Tl2PbSe3 (space group C2/m); optB88-vdW; density of electronic states g(E) within roughly 0.4 eV on either side of the Fermi level: 0.443 states/eV per atom
C15H10Se2 (space group P-1); r²SCAN-L; directionally averaged hole effective mass (harmonic mean): 5.672 m_e
PbGeSeO6 (space group P312), +1.5% uniaxial strain along [0001], other dimensions held; PBEsol; elastic strain energy: 1.264 meV per atom; uniaxial stress σ (positive in tension): 2.091 GPa
Zr3CoBi (space group P2_1/m); PET-OMat-S (machine-learned potential); E_f: -0.3 eV per atom
RbVP2O8 (space group C2/m); M11-L (remark: doubtful); electron effective mass: 1.42 m_e
Cu7Ag2 (space group P-31m); PBEsol (remark: without LO-TO splitting); highest optical phonon frequency at Γ: 234 cm⁻¹
Ta4Au (space group Fmmm), (001) in-plane biaxial strain of +1.6%; r²SCAN; volume: 18 Å3/atom
Si5Ge6C (space group P3m1), +1.5% [0001] uniaxial strain; PBEsol; volume: 20 Å3/atom
Zn5Te2SSe2 (space group P1), P1 configuration, 61% heteroatomic pairs; PET-OMAD-S (machine-learned potential); relative energy vs. the P1 ordering with 67% heteroatomic pairs: -0.136 meV per atom
diplatinum silicide (space group I4/mmm), -1% [110] uniaxial strain; r²SCAN; volume: 15 Å3/atom; vs measured: unstrained Pt2Si (I4/mmm): volume 15.49 Å³/atom (diffraction)
wurtzite zinc(II) selenide, -0.75% [1-100] uniaxial strain; HSE06; electron effective mass: 0.13 m_e; vs measured: unstrained ZnSe (F-43m): electron mass 0.134 m_e (conduction band edge)
SrAg3Al2 (space group P6/mmm); HSE06; frequency of the lowest Γ-point optical mode (negative values denote imaginary frequencies): 52.61 cm⁻¹
Ga4Al2P3As3 (space group Pm), +3.6% [100] uniaxial strain; r²SCAN; volume: 22 Å3/atom
Pb3CdTe4 (space group R-3m), (0001) in-plane biaxial strain of -1.2%; PET-MAD-S 1.6 (machine-learned potential); elastic strain energy: 1.708 meV per atom; average in-plane stress (σ_xx + σ_yy)/2 (tensile > 0): -0.689 GPa
MnAlSbS (space group R3m); HSEsol (remark: not the ground state); magnetic moment: 1.2 μB/atom
UHg2 (space group P6/mmm); HSE06; magnetic moment: 1.1 μB/atom